First-principles data

We ran DFT-PBEsol on a substitutional As impurity at the S site (As_S) (next to 2 Ac, 1 La and 3 Rb) in LaAcRb2S4 (No. 10) (on 1 of 16 sublattice sites) and found that its total spin moment per cell is 1 μ_B and its maximum atom-resolved spin moment is 0.544 μ_B.

When a neutral Zn vacancy (V_Zn) (next to 4 S) in Zn4HgS3Te2 (No. 8) (30-atom host supercell, chemical potentials taken from the elemental phases) is calculated with DFT (r2SCAN), the E_f is 3.4 eV.

When the (010) surface of Sr2AgZn (Amm2) (4.5 Å film) is calculated with DFT (r2SCAN), the average DOS within approximately ±0.2 eV of the Fermi level is 0.754 states/eV per atom.

When a substitutional Pb impurity at the Y site (Pb_Y) (site 1 of 2) in cubic Y2O3 (No. 206) (on 1 of 16 sublattice sites) is calculated with r2SCAN+rVV10, the substitutional energy is 7.7 eV.

When InScN2 (No. 26) is calculated with DFT (LDA), the CBM effective mass is 0.36 m0.

We ran DFT (r2SCAN) on a substitutional In impurity at the Zn site (In_Zn) in ZnPdLaGe2 (No. 119) (on 1 of 5 sublattice sites) and found that its average DOS within approximately ±0.4 eV of the Fermi level is 0.229 states/eV per atom.

When Au2CaSiSe4 (No. 23) is calculated with PBEsol+D3(BJ), the formation energy from the elements is -0.6 eV/atom.

We ran DFT (LDA) on a neutral Au vacancy (V_Au) (4-fold site) in Ga4Au6Sr (No. 187) (33-atom supercell) and found that its average DOS within approximately ±0.4 eV of the Fermi level is 0.350 states/eV per atom.

When a neutral As vacancy (V_As) (next to 4 Ga) in Ga2In3As2Sb3 (No. 44) (30-atom host supercell, chemical potentials taken from the elemental phases) is calculated with DFT (r2SCAN), the E_f is 2.8 eV.

When TiSi (No. 63) is calculated with DFT (r2SCAN), the V/N is 15 Å^3/atom.

We ran DFT-PBEsol on InCu (No. 87) and found that its average DOS within approximately ±0.2 eV of the Fermi level is 0.367 states/eV per atom.

We ran HISS on Ta substituting for Nb (site 1 of 3) in Nb3V2C2N3 (P3m1) (1 in 12) and found that its average DOS within approximately ±0.4 eV of the Fermi level is 0.364 states/eV per atom.

When Bi2Ca3NaH (No. 71) is calculated with PET-OMat-S (machine-learned potential), the formation energy from the elements is -0.7 eV/atom.

We ran PET-OMat-S (machine-learned potential) on Fe6AlGaSi4 (P6/mmm) and found that its ΘD (elastic) is 589.0 K.

We ran hybrid DFT (HSE06) on Cr substituting for Cu in RaCuB2O5 (C2) (1 in 6) and found that its computed energy gap between occupied and unoccupied states is 2.480 eV, its total spin moment per cell is 9 μ_B and its maximum atom-resolved spin moment is 3.198 μ_B.

When a substitutional Li impurity at the Al site (Li_Al) (next to 6 Al and 8 Ru) in Al3Ru2 (No. 139) (on 1 of 15 sublattice sites) is calculated with PBEsol+DMFT, the maximum PM-phase persistent d-shell moment is 0.068 μ_B and the maximum equal-time d-shell moment is 1.371 μ_B.

When a neutral Cu vacancy (V_Cu) (11-fold site) in Cu8CaAs4 (No. 87) (26-atom host supercell, chemical potentials taken from the elemental phases) is calculated with SevenNet-0 (machine-learned potential), the E_f is 0.3 eV.

We ran PET-MAD-S 1.6 (machine-learned potential) on the (100) surface plane of AgAuZr2 (No. 139) (film thickness 8.5 Å) and found that its surface energy is 1.6 J/m2.

We ran hybrid DFT (HSE06) on the (11-20) surface of TaW2MoP4 (P-6m2) (6.5 Å film) and found that its computed bandgap is 0.0 eV.

We ran DFT (r2SCAN) on the (10-10) surface plane of hexagonal BaBr2 (No. 189) (film thickness 21.9 Å) and found that its surface energy is 0.2 J/m2.

We ran DFT (r2SCAN) on YFe4Si2 (P42/mnm) (remark: doubtful: it relaxed to a cell whose proportions differ from the given one's by over 8%) and found that its magnetic moment is 1.3 μB per atom.

When the (100) surface plane of CuLa3 (No. 62) (film thickness 10.5 Å) is calculated with DFT (r2SCAN), the computed bandgap is 0.0 eV.

We ran TM on H4CoO2Br2 (C2/m) and found that its computed energy gap between occupied and unoccupied states is 1.427 eV.

When neutral interstitial O (O_i) in Sn2Ca5Sb (No. 140) (32-atom supercell) is calculated with HISS, the average DOS within approximately ±0.4 eV of the Fermi level is 0.185 states/eV per atom.

We ran DFT-PBEsol on a (101)-oriented slab of Ti5Sb3 (with a thickness of about 7 Å) and found that its electron work function is 4.0 eV.

We ran hybrid DFT (HSE06) on a substitutional Au impurity at the W site (Au_W) in AlWO4 (No. 12) (on 1 of 6 sublattice sites) and found that its computed energy gap between occupied and unoccupied states is 1.647 eV, its total spin moment per cell is 1 μ_B and its maximum atom-resolved spin moment is 0.514 μ_B.

In the lab, TaO2 (P42/mnm) shows a band gap of 0.3 eV (film, spectroscopic ellipsometry). When the (110) surface plane of TaO2 (No. 88) (film thickness 6.8 Å) is calculated with hybrid DFT (HSE06), the computed bandgap is 1.3 eV.

We ran DFT (r2SCAN) on Si substituting for Al (site 1 of 2) in InAl2BP4 (R3m) (1 in 8) and found that its unit-cell parameter a is 3.778 angstrom, its lattice parameter c is 37.68 angstrom, its doped-site bond distance d_avg, averaged over the 4 nearest neighbours is 2.271 angstrom and its volumetric strain based on volume per atom is -0.968 %.

When neutral antisite Bi on the Ag sublattice (Bi_Ag) in BiAgSBr2 (No. 63) (30-atom supercell) is calculated with DFT (LDA) (remark: doubtful), the total spin moment per cell is 0.402 μ_B and the maximum atom-resolved spin moment is 0.191 μ_B.

When the (100) surface plane of Pt2LaGe (No. 62) (film thickness 11.4 Å) is calculated with hybrid DFT (HSE06), the computed bandgap is 0.0 eV.

When Sn3Ag2Se8 (No. 12) is calculated with DFT (r2SCAN), the minimum interatomic distance is 2.637 angstrom.

We ran DFT (LDA) on the (100) surface plane of SnZnPdIr (No. 119) (film thickness 8.3 Å) and found that its electron work function is 4.5 eV.